LDA gives Hg2SSe (R-3m) a mean atomic volume of 21 Å³ per atom.
PBEsol+D3(BJ) predicts that beta-Si3N4 (-1% uniaxial deformation along [1-100]) has a mean atomic volume of 10 Å³ per atom. As measured, unstrained Si3N4 (P63/m) has a volume of 10.39 Å³/atom (150 K, diffraction).